First-principles data

rock-salt lanthanum monotelluride
functional: DFT (PBEsol)
K_0: 62 GPa
measured: bulk modulus = 60.6 GPa

In2ScAlO6 (P4/mmm)
functional: DFT (PBEsol)
K_0: 165 GPa

NiRu (P4/mmm), on the lattice of NiFe
functional: r2SCAN meta-GGA
K_0: 404 GPa

Ga2AlAs3 (I-4m2)
functional: PET-OMAD-S+D3(BJ) (machine-learned potential)
K_0: 70 GPa

CsAlSiO4 (P63)
functional: SevenNet-l3i5 (machine-learned potential)
K_0: 67 GPa
measured: CsAlSiO4 (Pna21): bulk modulus = 42 GPa (293 K, synchrotron powder diffraction to 10 GPa)

Ag6Cu6Sn3Sb (Pmm2)
functional: MACE-MPA-0 (machine-learned potential)
K_0: 77 GPa

KCuO (I4/mmm)
functional: PET-OMAD-S (machine-learned potential)
K_0: 35 GPa

HgZnSe2 (P6_3mc)
functional: Stillinger-Weber (force field)
K_0: 59 GPa